Formula  Space group  Case  experimental value  Method  Remark  Result
CsKAg2Te2  P-3m1  -  -  PBEsol, with the gap widened to HSE06's  -  electronic permittivity with the gap widened to HSE06's 8.6; static permittivity with the gap widened to HSE06's 12.7
Cu3VSe4  P-43m  temperature: 300  thermal conductivity = 7.07 W/(m K) (polycrystal, 99% dense, 323 K, less the electrons' part, laser flash with Dulong-Petit heat capacity)  HSE06  -  lattice thermal conductivity along c at 300 K by the Boltzmann equation in HSE06 5.40 W/(m K)
Tb2PbTe  I41/amd  -  -  HSE06  4f levels left out  calculated band gap 0.0 eV
Ti4C3  C2/m  -  -  G0W0 from r2SCAN  -  lifetime of electrons at 2 eV by G0W0 6.6 fs; inelastic mean free path of electrons at 2 eV by G0W0 1.9 nm; inelastic mean free path of electrons at 5 eV by G0W0 0.3 nm; lifetime of holes at 2 eV by G0W0 8.0 fs; inelastic mean free path of holes at 2 eV by G0W0 1.6 nm
Sc5Ni2Bi  I4/mcm  -  -  r2SCAN  -  bulk modulus 56 GPa
rhodplumsite (Rh3Pb2S2)  -  -  density = 10.08 g/cm³ (rhombohedral, calculated from X-ray cell)  r2SCAN  -  density 9.77 g/cm³; energy above competing phases -54 meV/atom; states at Fermi level 0.49 per eV per atom
MgZrO3  R-3  -  -  HSE06  -  calculated least direct gap 6.34 eV; density 4.70 g/cm³; energy above competing phases 65 meV/atom
Mn3Cr2Ge3O12  Ia-3d  -  -  harmonic phonons (r2SCAN+U, with PBEsol+U's Born charges)  -  lowest optical phonon at Γ (negative if imaginary) by r2SCAN+U 90 cm⁻¹; mean phonon frequency by r2SCAN+U 380 cm⁻¹; zero-point energy by r2SCAN+U 70.6 meV per atom; top of the phonon spectrum by r2SCAN+U 845 cm⁻¹; root-mean-square displacement of O along one axis at 0 K by r2SCAN+U 0.0556 Å; mean force constant of O by r2SCAN+U 248 N/m